Computed values

At the PBEsol level, the (11-20) surface of rhombohedral AgAl intermetallic [R-3m] (13.3 Å thick film) shows a DOS near E<sub>F</sub> (about ±0.2 eV) of 0.401 states/eV per atom. According to PBE, Ce substituting for La in LaAgO2 [R-3m] (1 in 7) has a total spin magnetic moment of the cell of 0.930 μB and a highest spin moment of any atom of 0.797 μB. According to LDA, a sheet of orthorhombic GeS [Pnma] (1 layer) has an E<sub>vac</sub> − E<sub>CBM</sub> of 3.64 eV. In the lab, GeS (Pnma) shows an electron affinity of 4.11 eV (photoemission ionisation energy minus band gap). At the PBE level, the orthorhombic GePd<sub>2</sub>Si (010) surface [Pmc2<sub>1</sub>] (18.8 Å thick film) shows a DOS near E<sub>F</sub> (about ±0.2 eV) of 0.378 states/eV per atom.